Simulation summary

According to r2SCAN, the (112) face of BaIn$_{6}$ in P4/nbm, #125 has a work function of 3.72 eV.

At the r2SCAN level, CaMnFeGe2 in I-4m2 shows a formation energy of -0.38 eV/atom.

According to r2SCAN+rVV10, the (100) face of AuInI$_{4}$ in I$\bar{4}$, #82 has an ionization energy of 5.92 eV.

At the r2SCAN level, LiPrS$_{2}$ in R$\bar{3}$m, #166 shows a formation energy of -2.02 eV/atom.

According to r2SCAN+U, Li3Cr4O8 in R-3m has a shear modulus of 71 GPa and a Young's modulus of 179 GPa.

According to r2SCAN, B20 NiSi has a bulk modulus of 204 GPa. Measurements on it find a bulk modulus of 161 GPa (powder, diamond anvil cell XRD at room temperature).

According to derived from r2SCAN and from the RPA on formation and cohesion (on r2SCAN's orbitals), CaFeOSe in Cmc21 has an excess of the RPA's formation energy over the functional's of -0.006 eV per atom.

According to the RPA on a second structure type (on r2SCAN's orbitals), half-Heusler LiAlSi has a relative energy of the ZrBeSi-type form by the RPA of 195 meV per atom and an absolute RPA energy difference from the ZrBeSi-type form of 195 meV per atom.

At the the RPA on a reaction (on r2SCAN's orbitals) level, MgZr2H6 in P-3m1 (reaction: release_H2) shows an energy to give off H2 by the RPA of 0.68 eV per molecule.

According to r2SCAN, the (110) surface of L12 Mn3Sb in Pm-3m has a surface energy of 1.08 J/m2.

According to PBEsol+DMFT at 600 K with U = 8 eV, V2WO6 in P42/mnm (u: 8.0, double counting: following, bands: pbesol, kelvin: 600) has a magnetic ions' share of the states at the poorer edge of the gap by DMFT, taken as 0 if there is no gap or a wide band sets it of 55 %.

According to HSE06, InGaAlSb$_{3}$ in Imm2, #44 has a calculated least direct gap of 0.95 eV.

According to r2SCAN, CaCu$_{3}$Ni$_{4}$O$_{12}$ in Im$\bar{3}$, #204 has a formation energy of -1.14 eV/atom.

According to r2SCAN+rVV10, the (112) surface of AgCdAlTe3 in Cm has a surface energy of 0.41 J/m2.

According to derived from the RPA on formation and cohesion (on r2SCAN's orbitals), BiInO4 in Cmmm has a formation energy per O atom by the RPA of -1.93 eV.

At the r2SCAN level, the (120) face of Sc$_{2}$FeRu$_{2}$Rh$_{3}$B$_{2}$ in Pbam, #55 shows a surface energy of 2.49 J/m2.